Simulation summary

Compound & Space group & System & Functional & Remark & Result & expt. \\
\hline
2H-GaAs & - & +1.5% uniaxial strain along [0001] & HSE06@PBE & - & computed bandgap 0.95 eV & unstrained GaAs (zincblende, F-43m): band gap = 1.42 eV (297 K, earlier measurement quoted from literature) \\
spinel MnNi$_2$O$_4$ & - & - & SevenNet-l3i5 (machine-learned potential) & not the ground state & V/N 10.4 Å3/atom & - \\
KYAg$_8$ intermetallic & C2/m, No. 12 & - & PBE & - & V/N 22.8 Å3/atom & - \\
Cs3BrI2 & C2/m & at 1.5 GPa & PBEsol & - & lattice parameter along the a axis 18.25 Å; b 6.082 Å; unit-cell edge length c 10.54 Å; D$_{calc}$ 5.090 g/cm³; average nearest-neighbor distance 3.668 Å; shortest Br nearest-neighbour distance 3.620 Å & - \\
barium titanium zirconium oxide Ba$_2$TiZrO$_6$ & P4/mmm, No. 123 & +2% uniaxial strain along [100] & PBEsol+U & - & effective mass of electrons 0.63 m_0 & - \\
barium calcium titanium oxide BaCaTi$_2$O$_6$ & Imm2, No. 44 & +1% biaxial strain in the (001) plane & rigid-ion Morse (force field) & doubtful & strain-induced change in total energy 2.624 meV/atom; average of the two in-plane principal stresses (tension taken as positive) 3.406 GPa & - \\
titanium nitride Ti$_2$N & P-3m1, No. 164 & on the lattice of Ti2O & LDA & - & average DOS within approximately ±0.2 eV of the Fermi level 1.046 states/eV per atom; mean carrier speed at the Fermi energy 2.183 10⁵ m/s & - \\
WMoSe4 & P-3m1 & +1.5% biaxial strain in the (0001) plane & PBE+D3(BJ) & - & V/N 20.2 Å3/atom & - \\
strontium lead titanium oxide Sr$_2$PbTiO$_6$ & P4/mmm, No. 123 & - & MACE-MPA-0 (machine-learned potential) & without LO-TO splitting & ω$_{max}$(Γ) 721 cm⁻¹ & - \\
Se3 Te1 V1 W1 & P3m1, No. 156 & - & r2SCAN & - & total magnetic moment per atom 0.16 μB per atom & - \\
lithium scandium niobium nitride Li$_4$ScNbN$_4$ & P2/m, No. 10 & -1% uniaxial strain along [100] & PBE & - & effective mass of electrons 0.59 m_0 & - \\
marcasite-type RuTe$_2$ & - & +1.2% uniaxial strain along [100] & PBE & without LO-TO splitting & ω$_{max}$(Γ) 230 cm⁻¹ & unstrained RuTe2 (Pa-3): highest zone-centre phonon = 247 cm⁻¹ (single crystal, 80 K, far-infrared reflectance peak) \\
MoReS4 & - & sheet, -0.75% biaxial strain in its plane & PBEsol & - & electron work function 4.52 eV & - \\
Ta3Nb3Ge2 & R32 & - & PET-OMAD-S (machine-learned potential) & without LO-TO splitting & ω$_{max}$(Γ) 245 cm⁻¹ & - \\
WC-type MoN & P-6m2, No. 187 & - & PET-MAD-S 1.6 (machine-learned potential) & - & V/N 10.1 Å3/atom & MoN (P63mc): volume = 10.01 Å³/atom (diffraction) \\
Ge2 Si4 W3 & Cm, No. 8 & +0.75% biaxial strain in the (100) plane & LAK & doubtful & average DOS within approximately ±0.2 eV of the Fermi level 0.076 states/eV per atom & - \\
fcc Al & - & +1% biaxial strain in the (001) plane & WC & - & average DOS within approximately ±0.2 eV of the Fermi level 0.388 states/eV per atom; mean carrier speed at the Fermi energy 14.94 10⁵ m/s & - \\
cadmium zinc telluride CdZnTe$_2$ & P3m1, No. 156 & - & PET-OMat-S (machine-learned potential) & - & bulk modulus K 37 GPa & - \\
zinc-blende ZnSe & F-43m, No. 216 & -2% uniaxial strain along [111] & RPBE & - & strain-induced change in total energy 2.652 meV/atom; longitudinal stress in uniaxial tension (+) or compression (−) -1.769 GPa & - \\
pilsenite (Bi4Te3) & R-3m & +1.5% biaxial strain in the (0001) plane & SevenNet-0+D3(BJ) (machine-learned potential) & - & strain-induced change in total energy 1.224 meV/atom; average of the two in-plane principal stresses (tension taken as positive) 0.364 GPa & - \\
HgSnN2 & R3m & +2.4% uniaxial strain along [11-20] & PBEsol & - & mean transverse strain ε$_{trans}$ -0.976 % & - \\
Mo4 S4 Se1 Te3 & Pm, No. 6 & - & r2SCAN+D3(BJ) & - & formation enthalpy -0.72 eV atom⁻¹ & - \\
Mo3 Se4 Te4 W1 & Imm2, No. 44 & - & rVV10 & - & hole effective mass (harmonic mean over directions) 1.405 m_0 & - \\
potassium iron tantalum oxide K$_2$Fe$_2$Ta$_4$O$_{13}$ & C2/m, No. 12 & - & r2SCAN & - & maximum local spin moment 3.640 Bohr magnetons & - \\
Ba3Fe2O5S & P4/mmm & - & MACE-MPA-0 (machine-learned potential) & - & lowest optical phonon frequency at Γ (imaginary shown as negative) 52.72 cm⁻¹ & - \\
lead zirconium titanium oxide Pb$_2$ZrTiO$_6$ & P4mm, No. 99 & -0.5% biaxial strain in the (001) plane & LDA & - & lattice parameter along the a axis 3.947 Å; unit-cell edge length c 8.349 Å; D$_{calc}$ 8.292 g/cm³; average nearest-neighbor distance 2.053 Å; shortest Zr nearest-neighbour distance 1.972 Å; maximum distance from Zr to its first-shell neighbors 2.031 Å & - \\
hafnium molybdenum nitride HfMoN$_2$ & P-3m1, No. 164 & - & LDA & - & average DOS within approximately ±0.2 eV of the Fermi level 0.302 states/eV per atom & - \\
Al2 As2 Ga1 P1 & P3m1, No. 156 & - & PBEsol & - & computed bandgap 1.21 eV & - \\
Pb2SSe & P4/nmm & - & rev-vdW-DF2 & - & effective mass of electrons 0.13 m_0 & - \\
As2 In3 P1 & I-4m2, No. 119 & - & LDA & without LO-TO splitting & ω$_{max}$(Γ) 307 cm⁻¹ & - \\
In2 S1 Se1 & R3m, No. 160 & - & LDA & - & C$_{13}$ 16.72 GPa; C$_{33}$ 36.65 GPa; C$_{44}$ 10.99 GPa & - \\
2H-ZnS & - & - & MS2 & - & V/N 19.6 Å3/atom & volume = 19.81 Å³/atom (diffraction) \\